DFT (PBEsol) gives face-centered cubic cobalt metal a V/N of 10.5 Å3/atom. Measurements on Co (Fm-3m) find a volume of 11.17 Å³/atom (diffraction).
DFT (PBEsol) predicts that AlCuNb$_2$ in Pmmm, No. 47 has a V/N of 15.4 Å3/atom.
DFT (PBE) predicts that AlGa$_2$ScO$_6$ in R3, No. 146 (-3% biaxial strain in the (0001) plane) has a V/N of 9.8 Å3/atom.
DFT-LDA gives TiGeO$_4$ in Cmmm, No. 65 a V/N of 9.7 Å3/atom.
MACE-MPA-0+D3(BJ) (machine-learned potential) gives ordered Zr$_{0.5}$Ti$_{0.5}$O$_2$ in I4$_1$/amd, No. 141 a V/N of 12.5 Å3/atom.
DFT-LDA gives 4H-carborundum (+1% biaxial strain in the (0001) plane) a V/N of 10.3 Å3/atom. In experiments on unstrained SiC (R3m), the volume is 10.36 Å³/atom (diffraction).
DFT-LDA predicts that Ga2In2AsSb3 in Pm has a V/N of 29.2 Å3/atom.
GFN1-xTB (tight binding) predicts that ordered In$_{0.8}$Al$_{0.2}$P in R3m, No. 160 (-2% biaxial strain in the (0001) plane) has a V/N of 24.8 Å3/atom.
GFN1-xTB (tight binding) gives silver monoiodide (AgI) in Fm-3m, No. 225 a V/N of 28.9 Å3/atom. Measurements on AgI (P6mm) find a volume of 34.45 Å³/atom (diffraction).
DFT (PBEsol) gives dicobalt germanide (Co$_2$Ge) in P6$_3$/mmc, No. 194 (at 15 GPa) a V/N of 10.4 Å3/atom.
PET-OMAD-S (machine-learned potential) gives SnZrPb$_2$O$_6$ in Pmm2, No. 25 (-1% biaxial strain in the (001) plane) a V/N of 13.9 Å3/atom.
DFT (PBE) gives ordered W$_{0.25}$Mo$_{0.75}$ in C2/m, No. 12 (R-3m order) a V/N of 15.8 Å3/atom.
DFT (PBEsol) gives Cd2HgF6 in P-3m1 (-1.5% biaxial strain in the (0001) plane) a V/N of 13.3 Å3/atom.
r2SCAN meta-GGA predicts that PbCl2 in Fm-3m has a V/N of 28.6 Å3/atom. When PbCl2 (Pnma) is measured, the volume is 25.91 Å³/atom (diffraction).
PET-OMAD-S (machine-learned potential) predicts that ordered ZnS$_{0.4}$Se$_{0.6}$ in I-4m2, No. 119 (+1% biaxial strain in the (100) plane) has a V/N of 21.3 Å3/atom.
PET-OMat-S (machine-learned potential) gives Co$_3$La$_2$ in Cmce, No. 64 (+2% biaxial strain in the (001) plane) a V/N of 19.2 Å3/atom. When unstrained Co3La2 (Cmce) is measured, the volume is 19.59 Å³/atom (diffraction).
MACE-MPA-0+D3(BJ) (machine-learned potential) gives PbHg$_2$MgS$_4$ in P3m1, No. 156 a V/N of 27.1 Å3/atom.
PET-OMat-S+D3(BJ) (machine-learned potential) gives GaIn$_3$P$_3$As in Pmm2, No. 25 (+2.4% biaxial strain in the (001) plane) a V/N of 25.3 Å3/atom.
rigid-ion Morse (force field) predicts that BaCaZr2O6 in P4/mmm (at 6 GPa) has a V/N of 14.0 Å3/atom.
DFT (PBE) predicts that TiVGa5 in Pmc21 has a V/N of 16.2 Å3/atom.
PET-OMat-S (machine-learned potential) gives Ga$_3$In$_2$BSb$_6$ in Pmm2, No. 25 a V/N of 29.7 Å3/atom.
MACE-MPA-0 (machine-learned potential) gives β-Nb2N in P-31m a V/N of 13.8 Å3/atom.
AM05 predicts that Mo in Im-3m has a V/N of 15.3 Å3/atom. Experimentally, Mo (Im-3m) has a volume of 15.58 Å³/atom (diffraction).
PET-OMat-S+D3(BJ) (machine-learned potential) gives MgCdSSe in R3m, No. 160 a V/N of 25.4 Å3/atom.